Simulation summary

Compound  Space group  System  Theory  Remark  Result  experiment
W$_{2}$Co$_{3}$Ag  R$\bar{3}$m  same cell size and shape as Ti$_{2}$Co$_{3}$Ag  optB88-vdW  -  net magnetization 0.79 Bohr magnetons per atom  -
YScInN$_{3}$  P3m1  -0.8% equibiaxial strain in (10$\bar{1}$0)  DFT (PBEsol)  -  cell volume per atom 12.5 Å3/atom  -
WMoO6  P6/mmm  -  PET-OMAD-S (machine-learned potential)  -  shear modulus (VRH average) 106.4 GPa; Hill-averaged Young's modulus 264.4 GPa; single-crystal elastic constant C11 357.3 GPa; single-crystal elastic constant C12 83.38 GPa; single-crystal elastic constant C13 32.76 GPa; single-crystal elastic constant C33 537.0 GPa  -
half-Heusler NiFeSb  -  -  DFT (PBEsol)  not the ground state  single-crystal elastic constant C12 115.1 GPa; single-crystal elastic constant C44 34.70 GPa; maximum spin magnetic moment on a single atom 2.848 μB; Poisson's ratio (Voigt–Reuss–Hill average) 0.399; v$_{L}$ (polycrystal) 4.494 km/s; polycrystalline shear wave velocity 1.843 km/s  -
ZnS  P6$_{3}$mc  +2% equibiaxial strain in (0001)  PET-OMat-S (machine-learned potential)  -  cell volume per atom 20.8 Å3/atom  unstrained ZnS (16-layer polytype, P63mc): volume = 19.78 Å³/atom (diffraction)
BaAl$_{4}$  I4/mmm  under 1 GPa  PBE+D3(BJ)  -  cell volume per atom 22.5 Å3/atom  -
Ge$_{2}$OF$_{2}$  C2/m  biaxially strained by -1.5% in the (001) plane, cell otherwise fixed  mBJ  -  computed VBM–CBM gap 3.69 eV  -
AuAg$_{3}$  R$\bar{3}$m  -  DFT (PBE)  -  enthalpy of formation -0.02 eV per atom  -
Cu2Co3Ni3  P-4m2  -  PW91  -  net magnetization 0.82 Bohr magnetons per atom  -
Co5Ag2Cu  P3m1  -1.5% biaxial strain in the (0001) plane  DFT (PBEsol)  -  N(E) within ~0.2 eV of E$_{F}$ 0.804 states/eV per atom; spin polarization near the Fermi level -59.69 %; maximum spin magnetic moment on a single atom 1.638 μB; strain energy per atom 7.399 meV per atom; mean in-plane stress (negative in compression) -6.605 GPa  -
Sc$_{2}$AlN$_{3}$  P$\bar{3}$m1  P$\bar{3}$m1 ordering, 17% unlike pairs  DFT (PBEsol)  -  energy difference ΔE with respect to the P$\bar{3}$m1 arrangement having 33% dissimilar-atom pairs 2.524 meV per atom  -
HfMnSi$_{2}$  Pmn2$_{1}$  -  DFT (PBEsol)  -  net magnetization 0.25 Bohr magnetons per atom  -
WSe3  P4/ncc  -  DFT (PBE)  -  cell volume per atom 29.6 Å3/atom  -
Li$_{2}$ClBr  P3m1  -  DFT (PBEsol)  -  computed direct gap E$_{g}$,dir 5.030 eV  -
Al$_{5}$InN$_{4}$As$_{2}$  Cm  uniaxial [001] strain of +1.2%  DFT (PBEsol)  -  computed VBM–CBM gap 0.00 eV  -
Fe$_{2}$BiAsO$_{6}$  R3  -  DFT (PBEsol)  -  N(E) within ~0.2 eV of E$_{F}$ 0.403 states/eV per atom; spin polarization near the Fermi level -99.90 %; maximum spin magnetic moment on a single atom 3.533 μB  -